DFT results

Calculations on B2Fe5Ge [I4/mcm] (transition: Curie) with r2SCAN linear response, Monte Carlo yield a T_C (linear response) of 1262 K.
Calculations on L12 GeNi3 (double counting: fixed, bands: r2scan, kelvin: 600) with r2SCAN+DMFT at 600 K with a fixed double counting, paramagnetic yield an E_g (DMFT, paramagnetic) of 0.0 eV, a max. long-lived local moment m_z (DMFT, PM phase) of 0.08 Bohr magnetons and a largest instantaneous local magnetic moment along one axis from DMFT of 0.99 Bohr magnetons.
Calculations on AgHg2InSe4 [Cm] with r2SCAN+rVV10 yield a net spin moment of 0.00 Bohr magnetons per atom.
Calculations on the (041) surface of CsMnSe3Y [Cmcm] with r²SCAN yield a surface energy σ of 0.41 J/m2.
With r²SCAN, we obtain for CaO [Pm-3m] a formation energy from the elements of -2.74 eV/atom. In experiments on CaO (NaCl type, Fm-3m), the formation enthalpy is -635.5 kJ/mol.
Calculations on Sr2ZnTeO6 [I4/m] with r²SCAN yield a density ρ of 6.15 g/cm^3, an energy above the lowest-energy combination of other phases of 6 meV atom⁻¹ and a cohesive energy (E_coh) of 4.66 eV/atom.
Calculations on rock salt CTh with r²SCAN yield a density ρ of 10.51 g/cm^3, an energy above the lowest-energy combination of other phases of -2 meV atom⁻¹, a cohesive energy (E_coh) of 7.19 eV/atom and a DOS at the Fermi level of 0.40 per eV per atom. Experimentally, it has a density of 10.67 g/cm³ (cubic, theoretical) and a cohesive energy of 1435 kJ/mol (heats of formation).
With r²SCAN, we obtain for AgF3Mg [R-3c] a volume of 11.9 Å3/atom.
With r²SCAN, we obtain for Al10MgO16 [Cm] a formation energy from the elements of -3.22 eV/atom.
Calculations on the (10-11) surface of CaAuP [P63/mmc] with r²SCAN yield a surface energy σ of 0.89 J/m2.
With r2SCAN+DMFT at 600 K, paramagnetic, we obtain for alpha-MnMoO4 (double counting: following, bands: r2scan, kelvin: 600) a PM-phase electronic gap within DMFT of 2.5 eV, a max. long-lived local moment m_z (DMFT, PM phase) of 4.80 Bohr magnetons and a largest instantaneous local magnetic moment along one axis from DMFT of 4.82 Bohr magnetons.
Calculations on HfMoSb4 [Cm] with PBE0 yield a formation energy from the elements of -0.30 eV/atom.
With AFQMC on cohesion (with the RPA's size correction), we obtain for F6SiSr [R-3m] an AFQMC cohesive energy of 5.245 eV/atom and a fraction of the cohesive energy due to electron correlation of 25 %.
Calculations on Br2Ca3Si [C2/m] with r²SCAN yield a density ρ of 2.90 g/cm^3, an energy above the lowest-energy combination of other phases of 32 meV atom⁻¹ and a cohesive energy (E_coh) of 3.67 eV/atom.
With r²SCAN, we obtain for ZrPdSn [F-43m] a calculated energy gap of 0.56 eV.
Calculations on perovskite CaHfO3 with HSE yield a formation energy from the elements of -3.46 eV/atom. In the lab, CaHfO3 (Pnma) shows a formation enthalpy of -425.1 kcal/mol (298 K).
Calculations on matlockite-type BaBrF [P4/nmm] with r²SCAN yield a modulus of rigidity of 19 GPa and a modulus of elasticity of 50 GPa.
Calculations on Fe13Pt3 [Pm-3m] with r²SCAN yield a largest atom-resolved magnetic moment of 3.08 Bohr magnetons, a magnetization of 2.24 T, an absolute spin polarisation at the Fermi level of 42 % and a FM stabilisation energy against the most favourable competing order of 119.5 meV per magnetic atom.
With r2SCAN+U, we obtain for Ba2CuF6 [Cmce] a K_0 of 60 GPa.
With r2SCAN+rVV10, we obtain for the (511) surface of PRuS [P213] a surface energy σ of 1.08 J/m2.
Calculations on BiFeMg2O6 [R3] with r²SCAN yield a net spin moment of 0.00 Bohr magnetons per atom.
With r²SCAN, we obtain for the (100) surface of C15b HfNi5 a surface energy σ of 2.41 J/m2.
With PBE0, we obtain for X2-O5SiY2 a volume of 13.4 Å3/atom. When it is measured, the volume is 13.32 Å³/atom (diffraction).
Calculations on ordered Hf0.25Ti0.75C [Pm-3m] with r²SCAN yield a modulus of rigidity of 190 GPa and a modulus of elasticity of 455 GPa.
With derived from HSE06 under pressure (with r2SCAN's cells and pressures), we obtain for Sr2CaMoO6 [P21/c] a decrease in the difference between the HSE06 minimum direct and fundamental gaps for a 1% volume expansion of 0.800 meV.
With r²SCAN, we obtain for C2Hf4O [C2/m] a formation energy from the elements of -1.41 eV/atom.
With diffusion Monte Carlo on cohesion (with LDA's fixed nodes, against r2SCAN), we obtain for cubic O3Sb2 a DMC correction to E_coh of -0.05 eV/atom.
With AFQMC on the volume (with the RPA's size correction), we obtain for Al2CTe [I-42d] an AFQMC bulk modulus of 96.4 GPa, an AFQMC equilibrium volume of 18.70 Å3/atom and an AFQMC volume correction of 0.2 %.
Calculations on CuGdKO3 [C2/m] with r2SCAN linear response yield a Curie-Weiss temperature from linear response of -14 K and a mean-field Néel temperature T_N from linear-response theory of 458 K.
Calculations on BCMn2Sc [Cmcm] with r²SCAN yield a formation energy from the elements of -0.41 eV/atom.
With HSE, we obtain for Pb2HfZrO6 [R3] a calculated energy gap of 4.10 eV.
With r2SCAN+rVV10, we obtain for wurtzite BrLi [P63mc] a K_0 of 22 GPa. In the lab, BrLi (rocksalt, Fm-3m) shows a bulk modulus of 23.56 GPa (298 K, isothermal, from compiled elastic constants).